Formula	Space group	System	experimental value	Method	Remark	Result
tetragonal Mg2SiSe4	I-4	-	-	HSE	-	computed E_g 3.24 eV
triclinic Ba4Lu2O4(O2)3	P-1	-	-	HSE	-	volume 17.0 A^3/atom
rhombohedral Sc4NbS8	R-3m	(01-12) surface plane	-	r²SCAN	-	specific surface energy 0.48 J m⁻²
orthorhombic Sr2MoO4	Cmce	u: 3.1, j: 0.29, bands: r2scan, kelvin: 600	Sr2MoO4 (I4/mmm): band gap = 0 eV (a metal, no gap)	r²SCAN+DMFT on the frontier bands at 600 K with U = 3.1 eV and J = 0.29 eV, paramagnetic	-	paramagnetic DMFT energy gap in a low-energy model of the frontier bands 0.0 eV; long-lived local moment along one axis from paramagnetic DMFT on the frontier bands 1.7 μ_B
SrMnWO6	Pna21	-	-	r²SCAN+U	-	formation energy from the elements -2.44 eV atom⁻¹
trigonal ordered Sc0.4Ga0.6N	P3m1	-	-	r²SCAN	the magnetic order is undecided	magnetization M 0.01 Bohr magnetons per atom
Co2Pt3	P-3m1	-	-	r²SCAN	-	computed E_g 0.00 eV
orthorhombic TiNb3C4	Cmmm	-	-	PBEsol+DMFT at 600 K with a fixed double counting, paramagnetic	-	E_g (DMFT, paramagnetic) 0.0 eV; m*/m_DFT from DMFT 1.07; DMFT electronic specific heat coefficient per formula unit 7.7 mJ/(mol K²); largest instantaneous local magnetic moment along one axis from DMFT 1.65 μ_B; largest long-lived local moment of the paramagnet along a single axis from dynamical mean-field theory 0.07 μ_B
monoclinic HgBeO2	P21	-	-	r²SCAN+rVV10	-	ρ 8.29 g/cc; formation energy with respect to competing phases 126 meV atom⁻¹; atomisation energy per atom 4.19 eV atom⁻¹
trigonal ordered VCrGa0.5Al0.5	P3m1	(01-11) surface plane	-	r²SCAN	-	specific surface energy 2.24 J m⁻²
cubic Cs3OI	Pm-3m	-	-	r²SCAN	-	magnetization M 0.00 Bohr magnetons per atom
rhombohedral MnF3	R-3	(01-12) surface plane	-	r²SCAN+U	-	specific surface energy 0.45 J m⁻²
Sr2Ca2Ru5Os3As8	P2	-	-	r²SCAN	-	magnetization M 0.00 Bohr magnetons per atom
triclinic Sr2WO4S	P-1	-	-	r²SCAN	-	computed E_g 2.49 eV
orthorhombic Au2HgIn	Pmmn	-	-	r²SCAN+rVV10	-	formation energy from the elements -0.13 eV atom⁻¹
tetragonal Ta13Ir12Cu2	I4/mmm	-	-	r²SCAN	-	ρ 18.87 g/cc; atomisation energy per atom 7.85 eV atom⁻¹; N(E_F) 0.70 per eV per atom